{"compound": "GaAlP2", "space_group": "P-4m2", "method": "GGA-PBEsol", "cell volume per atom [Å³/atom]": 20.3}
{"compound": "matlockite-type BaFI", "space_group": "P4/nmm", "method": "GGA-PBEsol", "GH [GPa]": 17.01, "VRH Young's modulus [GPa]": 43.66, "elastic stiffness coefficient c11 [GPa]": 60.59, "elastic stiffness coefficient c12 [GPa]": 24.85, "elastic stiffness coefficient c13 [GPa]": 27.16, "expt.": "C11 55.8 GPa (sound velocities)"}
{"compound": "CuAu-ordered GaP0.5As0.5", "system": "+2.25% biaxial strain in the (001) plane", "method": "PBE0@PBE", "calculated band-gap energy [eV]": 2.22, "expt.": "unstrained GaP0.5As0.5 (alloy, F-43m): band gap 2.0 eV (300 K)"}
{"compound": "ordered Hf0.75Ti0.25N", "space_group": "P4/mmm, No. 123", "method": "GGA-PBEsol", "theoretical density [g/cm³]": 12.12, "avg. NN distance rNN [Å]": 2.172, "lattice constant a [Å]": 3.144, "unit-cell edge length c [Å]": 8.864, "mean distance d_avg of the 6 nearest atoms from the Ti site [Å]": 2.207}